Computed values

Compound & Space group & Method & Result & experiment \\
\hline
hexagonal GaKSi & P-6m2, #187 & HSE06 & theoretical minimum direct band gap 0.96 eV; theoretical band-gap energy (incl. SOC) 0.48 eV & - \\
monoclinic Y$_{2}$CeCs$_{2}$S$_{6}$ & C2/m, #12 & HSE06 & theoretical minimum direct band gap 2.60 eV; theoretical band-gap energy (incl. SOC) 2.49 eV & - \\
orthorhombic TiZnBi$_{2}$O$_{6}$ & Amm2, #38 & HSE06 & theoretical minimum direct band gap 4.11 eV; theoretical band-gap energy (incl. SOC) 3.59 eV; theoretical lowest direct energy gap with spin–orbit effects 3.82 eV & - \\
c-BAs & - & HSE06 & theoretical minimum direct band gap 4.11 eV; theoretical band-gap energy (incl. SOC) 1.76 eV & smallest direct gap 4.12 eV (zinc blende, 300 K, spectroscopic ellipsometry), band gap 1.8 eV (approximate value) \\